First-principles data

Formula & Space group & Case & experiment & Method & Remark & Result \\
\hline
MgCdZnO3 & Cm & +1.5% shear strain between [010] and [001] & - & DFT-PBEsol & without LO-TO splitting & highest zone-center phonon 532 cm-1 \\
ordered AuBr0.5I0.5 & Amm2 & (010) plane strained biaxially by +1% & - & PBE+D3(BJ) & - & lattice constant a 3.842 Å; lattice constant b 6.965 Å; lattice constant c 8.504 Å; density 8.766 g/cm³; mean distance to the nearest neighbour 2.628 Å; shortest distance from I to its first shell of neighbours 2.686 Å \\
LiInCo4Se8 & F-43m & - & - & DFT (r2SCAN) & - & formation energy -0.50 eV/atom \\
theta-Al2O3 & C2/m & (001) plane strained biaxially by -2% & - & PBE+D3 & - & hole mass (harmonic mean over directions) 3.913 m_e \\
PbGeSi14 & P-42m & (100) plane strained biaxially by -2% & - & PET-MAD-S 1.6 (machine-learned potential) & - & volume 20.9 Å³/atom \\
Ta3Se5S & - & nanosheet & - & DFT-PBE & - & formation energy -0.86 eV/atom \\
neighborite (NaMgF3) & - & +2.25% (001) biaxial strain, out-of-plane dimension fixed & - & DFT (r2SCAN) & - & calculated smallest direct gap 7.709 eV \\
GdPtCu5 & Pnma & - & - & PBE+U & - & magnetic moment 1.02 μB/atom \\
TeO2 & Pmc21 & - & TeO2 (alpha-TeO2 (paratellurite), P41212): smallest direct gap = 3.79 eV (powder, diffuse reflectance spectroscopy) & GW (G0W0 from PBE) & - & calculated smallest direct gap 4.279 eV \\
HfZrSnSe6 & P3m1 & +2% biaxial strain in the (0001) plane, other dimensions held & - & DFT (LDA) & - & calculated smallest direct gap 0.902 eV \\
chalcopyrite BeSiAs2 & - & - & - & DFT-PBE & - & hole mass (harmonic mean over directions) 0.218 m_e \\
Fe3Co2Ni & P4/mmm & - & - & SCAN & - & magnetic moment 2.23 μB/atom \\
B27 TiSi & - & (100) plane strained biaxially by +2.4% & unstrained TiSi (Pnma): band gap = 0 eV (metallic, no gap) & TPSS & - & calculated band gap 0.00 eV \\
Y2NBr3 & Ibam & - & - & DFT (r2SCAN) & - & calculated band gap 3.38 eV \\
ZrSiSe & P4/nmm & - & bulk modulus = 80 GPa (tetragonal P4/nmm, 298 K, Birch-Murnaghan fit, B0' = 16, high-pressure synchrotron XRD) & DFT-PBEsol & - & bulk modulus 119 GPa \\
Hf2ZrTaO8 & Amm2 & -1.5% uniaxial strain parallel to [010] & - & PET-OMat-S (machine-learned potential) & - & volume 11.1 Å³/atom \\